At the r2SCAN+rVV10 level, the point defect Ni_Co in CuCoCa2N2 (No. 47) (1 in 4) (remark: doubtful: it includes the strain energy of another functional's geometry) shows a substitution energy of -0.07 eV. According to HISS+SOC, the point defect Ge_Si (site 5 of 5) in ordered Sn0.2Si0.8 (No. 119) (1 in 40) has a theoretical widest gap near the Fermi level of 0.740 eV and a theoretical gap between filled and empty levels of 0.740 eV. At the PBEsol level, the point defect V_S (q = 0) in Y6As3TeS2 (No. 12) (36-atom cell) (remark: doubtful: it relaxed to a cell whose proportions differ from the given one's by over 8%) shows a density of states within about 0.4 eV of the Fermi level of 0.344 states/eV per atom. According to HSE06, AlGaBa (100) (No. 129) (6.7 Å film) (remark: doubtful: it includes the strain energy of another functional's geometry) has a surface energy of 0.72 J/m2. According to PBEsol, Al2Rh3Fe (101) (No. 123) (5.6 Å film) has a surface energy of 2.65 J/m2. According to LDA, K2H2AlOF5 (No. 63) has a theoretical widest gap near the Fermi level of 5.698 eV and a theoretical gap between filled and empty levels of 5.698 eV. According to PBEsol, Ni3PdPt2 (11-20) (No. 156) (8.0 Å film) has a mean distance to the nearest neighbour of 2.454 Å, a distance between the film's outermost nuclei of 6.717 Å and a shortest distance between two atoms of 2.320 Å. At the r2SCAN+D4 level, O substituting for F in a sheet of CuF3 (1 in 24) (remark: doubtful) shows an electron affinity of 8.41 eV. According to r2SCAN+SOC, a neutral Ti vacancy in TiMo2Si2C5 (R3m) (40-atom cell, from the pure elements) has a defect formation energy of 5.25 eV. At the HSE06 level, the point defect F_i (q = 0) in Cd2PbSe3 (No. 15) (36-atom cell, from the pure elements) (remark: doubtful: it includes the strain energy of another functional's geometry) shows a defect formation energy of -1.42 eV. According to SCAN+rVV10, a 2D form of Pt4ZrS5Se5 (No. 8) (2 layers) (remark: doubtful) has an ionization energy of 5.77 eV. At the PBEsol level, CuMn4O8 (100) (No. 12) (11.3 Å film) shows a mean distance to the nearest neighbour of 1.859 Å, a distance between the film's outermost nuclei of 10.38 Å and a shortest distance between two atoms of 1.793 Å. According to PBEsol, Bi3Se3O (No. 176) has a shear modulus (Hill average) of 9.97 GPa, a Young's modulus (Hill average) of 27.93 GPa, an elastic constant C11 of 72.38 GPa, an elastic constant C12 of 33.33 GPa, an elastic constant C13 of 21.49 GPa and an elastic constant C33 of 131.1 GPa. According to PBEsol, ZnBa2PAs (No. 11) has an energy of formation of -0.88 eV/atom. According to HISS, Ba2CaF6 (Immm) has a theoretical smallest direct gap of 9.758 eV. At the vdW-DF3-opt1 level, the point defect Al_i (q = 0) in Al5Ru (No. 140) (24-atom cell, Ru-rich) (remark: doubtful: it includes the strain energy of another functional's geometry) shows a defect formation energy of 1.54 eV. According to MACE-MPA-0 (machine-learned potential), AlYCO (11-20) (No. 186) (6.9 Å film) has a surface energy of 1.52 J/m2. According to PET-OMat-S (machine-learned potential), the point defect Br_S (site 2 of 2) in Cd2MgS3 (No. 71) (1 in 15) has a substitution energy of -0.09 eV. At the WC level, Mg6S5Se (010) (No. 12) (16.6 Å film) shows a theoretical band gap of 1.69 eV. At the MGGAC level, the point defect Cd_Pb (q = 0) in CdPb2Se2Te (No. 164) (24-atom cell) shows a theoretical widest gap near the Fermi level of 0.888 eV and a theoretical gap between filled and empty levels of 0.888 eV. According to vdW-DF-cx, MgCa3O4 (No. 65) has an energy of formation of -3.13 eV/atom. According to MS-PBEl, the point defect V_Mn (q = 0) in ZnMn2O6 (No. 162) (27-atom cell, from the pure elements) (remark: doubtful: it includes the strain energy of another functional's geometry) has a defect formation energy of 9.61 eV. According to HSE06, As substituting for Mo in alpha-MoO3 (Pnma) (25% As) has a theoretical widest gap near the Fermi level of 1.832 eV, a theoretical gap between filled and empty levels of 1.832 eV, a net spin moment of the cell of 1 μB and a largest spin moment on one atom of 0.670 μB. In experiments on undoped MoO3 (orthorhombic alpha-MoO3, Pnma), the band gap is 3.2 eV. According to r²SCAN, BaSr2V2O8 (R3m) (remark: doubtful: the cell and its end members may not have kept one structure) has an energy of mixing from Ba3V2O8 and Sr3V2O8 in the R-3m structure of 17.66 meV/atom. At the BEEF-vdW level, Ga2PtMg6 (10-10) (No. 189) (20.1 Å film) shows a density of states within about 0.2 eV of the Fermi level of 0.410 states/eV per atom. At the r2SCAN+D3(BJ)-ATM level, the point defect C_N (q = 0) (site 3 of 7) in Mo5Nb3CN7 (No. 6) (32-atom cell) shows a density of states within about 0.4 eV of the Fermi level of 0.283 states/eV per atom. At the optB88-vdW level, Zr3Ge2 (No. 127) shows a density of states within about 0.4 eV of the Fermi level of 0.740 states/eV per atom, a shear modulus (Hill average) of 74.28 GPa, a Young's modulus (Hill average) of 184.8 GPa, an elastic constant C11 of 231.2 GPa, an elastic constant C12 of 62.07 GPa and an elastic constant C13 of 78.63 GPa. At the HSE06 level, Zn2Fe (001) (No. 63) (10.5 Å film) (remark: doubtful: it includes the strain energy of another functional's geometry) shows a surface energy of 1.17 J/m2. At the LAK level, the point defect V_Te (q = 0) (next to 4 Ni) in Ni5AuTe8 (No. 119) (28-atom cell, from the pure elements) (remark: doubtful: it includes the strain energy of another functional's geometry) shows a defect formation energy of 1.52 eV. According to r²SCAN, the point defect Pd_Sb (q = 0) in PdPt4MgSb (No. 123) (28-atom cell) has a mean outward shift of the defect site's first shell of neighbours of -0.005 Å and a largest shift of a host atom of 0.019 Å. According to r2SCAN+D3(BJ)-ATM, Ti4C (10-11) (No. 166) (5.1 Å film) has a density of states within about 0.2 eV of the Fermi level of 1.034 states/eV per atom. According to HSE06, Ru substituting for Hf in Hf2Si (I4/mcm) (1 in 16) has a density of states within about 0.4 eV of the Fermi level of 0.381 states/eV per atom.